DFT results

compound  symmetry  system  experiment  functional  result
monoclinic In$_4$Al$_2$N$_4$AsP  Cm, no. 8  [010] axis strained uniaxially by +3%  -  DFT-r2SCAN  volume 17.4 Å³ per atom
rhombohedral Sb$_2$Se$_3$  R$\bar{3}$m, no. 166  -  Sb2Se3 (Pnma): volume 26.92 Å³/atom (diffraction)  DFT (LDA)  volume 25.6 Å³ per atom
nordenskiöldine (CaB$_2$SnO$_6$)  -  -  -  GW (G₀W₀@PBE)  theoretical smallest direct gap 6.642 eV
defect chalcopyrite HgGa$_2$Se$_4$  -  -  bulk modulus 39 GPa (powder, high-pressure XRD to 13.2 GPa in methanol-ethanol)  PET-OMat-S (machine-learned potential)  bulk modulus 31 GPa